DFT results

formula, symmetry, theory, V/N [Å³ per atom], measured
lead dioxide, "I4/m, No. 87", r²SCAN, 17.8, PbO2 (P42/mnm): volume = 13.88 Å³/atom (diffraction)